AlInO3 (R3c), -1% biaxial strain in the (0001) plane; SCAN; conduction-band effective mass 0.32 m₀
Ba2CuPt (R3m); DFT-PBEsol; mean density of states in a window of roughly ±0.2 eV centred on E_F 0.912 states/eV per atom; avg. Fermi velocity v_F 3.038 10⁵ m/s
SrTiNiAs2 (I-4m2), on the lattice of SrVNiAs2; HISS (remark: doubtful); calculated electronic band gap 0.45 eV
InAl4P4Sb (R3m); DFT-PBEsol; formation energy -0.37 eV/atom
ordered LaAs0.8Sb0.2 (I4/mmm), +1.5% biaxial strain in the (001) plane, other dimensions held; DFT (r2SCAN); calculated electronic band gap 0.00 eV
K4NiPdTe4 (C2/m); r2SCAN50; calculated E_g (direct) 3.981 eV
U2O2Te (I4/mmm); PBEsol+U; magnetic moment per atom 1.19 μB per atom
C7H9N (C2/c), at 1.5 GPa; PET-MAD-S 1.6+D3(BJ) (machine-learned potential) (remark: without LO-TO splitting); highest Γ-point phonon frequency 3157 cm-1
As2MgSn2 (Cmc2_1), -1% uniaxial strain along [100]; DFT-PBEsol; calculated electronic band gap 0.00 eV
La3O7Pt2 (I4/mmm), on the lattice of La3Ni2O7; DFT-PBEsol; mean density of states in a window of roughly ±0.4 eV centred on E_F 0.145 states/eV per atom
MgS (P3m1); DFT (r2SCAN); crystal density 2.062 g/cm^3; average distance from each atom to its closest neighbor 2.451 Å; length of lattice vector a 4.015 Å; c lattice constant 26.01 Å; average distance from the Mg site to its 4 nearest neighbors 2.452 Å; vs lab value: MgS (Fm-3m): density = 2.68 g/cm³ (pycnometry)
FeGeIr2 (Fm-3m); DFT (LDA); mean density of states in a window of roughly ±0.2 eV centred on E_F 1.396 states/eV per atom; avg. Fermi velocity v_F 1.888 10⁵ m/s; spin polarisation near the Fermi level -73.98 %; largest single-site spin moment (m_max) 2.644 Bohr magnetons
cubic GaMn3 (Fm-3m), at 3 GPa; PBEsol+DMFT; largest local d moment surviving at long times in the paramagnet 2.186 Bohr magnetons; instantaneous d-shell moment (maximum over sites) 2.739 Bohr magnetons
Sr2LuAsO6 (C2/m), on the lattice of Sr2LuSbO6; DFT (r2SCAN); θ_D from the mean sound velocity 436.1 K
In3Ga3NP4As (P1), +1.5% biaxial strain in the (010) plane; DFT (r2SCAN); atomic volume 21.8 Å3/atom
ordered Mg0.75Zn0.25S (P-43m); MACE-MPA-0 (machine-learned potential); atomic volume 22.4 Å3/atom
AsI6InLi2 (R-3); DFT-PBEsol; wavenumber of the lowest-lying optical phonon at the Brillouin zone centre (negative if imaginary) 42.59 cm-1
Au4GeZn4 (I4/mmm); DFT-PBEsol (remark: without LO-TO splitting); highest Γ-point phonon frequency 152 cm-1
La2MnO4 (I4/mmm); PBEsol+DMFT; calculated electronic band gap 0.00 eV
Pb2Mg4SSe5 (P3m1); hybrid DFT (HSE06); conduction-band effective mass 0.77 m₀
GeRhSc (P-62m), +1.6% uniaxial strain along [11-20], other dimensions held; DFT (r2SCAN); mean density of states in a window of roughly ±0.2 eV centred on E_F 0.379 states/eV per atom; strain-induced change in total energy 3.345 meV atom⁻¹; stress along the uniaxial loading direction (positive for tension) 3.939 GPa
AlO3Sb (R3m); AM05; atomic volume 11.2 Å3/atom
Al3CoNi (Imm2); DFT (r2SCAN); length of lattice vector a 2.761 Å; cell parameter along the b axis 3.652 Å; c lattice constant 12.77 Å; crystal density 5.122 g/cm^3; average distance from each atom to its closest neighbor 2.398 Å; shortest Co–neighbor distance in the first coordination shell 2.390 Å
CsO4Rb2Re (I-42m); DFT-PBEsol; polycrystalline shear modulus in the Voigt-Reuss-Hill approximation 12.42 GPa; VRH Young's modulus 32.85 GPa; c11 71.43 GPa; c12 29.64 GPa; c13 19.18 GPa
RhBiSe (P213); DFT (LDA); atomic volume 20.2 Å3/atom
S4Se2Sn3, free-standing 2D crystal, +3% biaxial strain in its plane; PBEsol+D3 (remark: doubtful); conduction-band effective mass 0.38 m₀
As3BiSe6 (P2_1/m), +1.5% biaxial strain in the (001) plane, other dimensions held; DFT-PBEsol; orientationally averaged effective hole mass (harmonic average) 0.561 m₀; strain-induced change in total energy 3.040 meV atom⁻¹; average in-plane stress (tensile positive) 1.392 GPa
H2PbSr3 (Cmcm), on the lattice of Ca3PbH2; DFT (r2SCAN); polycrystalline shear modulus in the Voigt-Reuss-Hill approximation 24.60 GPa; VRH Young's modulus 64.88 GPa; ν (Hill average) 0.319; polycrystalline P-wave velocity 3.968 km s⁻¹; transverse wave speed c_T in a polycrystalline solid 2.047 km s⁻¹
Mg2Si3 (Pnnm); HSEsol; calculated electronic band gap 0.00 eV
Al2KO6Ta (R-3); MACE-MPA-0 (machine-learned potential) (remark: without LO-TO splitting); highest Γ-point phonon frequency 866 cm-1
BMg3N3 (P4/mmm), +1% uniaxial strain along [001]; vdW-DF2; atomic volume 11.5 Å3/atom; vs lab value: unstrained BMg3N3 (P63/mmc): volume = 12.46 Å³/atom (diffraction)
AgScSe2 (P3m1); DFT (r2SCAN); c13 49.27 GPa; c33 105.0 GPa; c44 9.57 GPa; ν (Hill average) 0.375; polycrystalline P-wave velocity 4.004 km s⁻¹; transverse wave speed c_T in a polycrystalline solid 1.793 km s⁻¹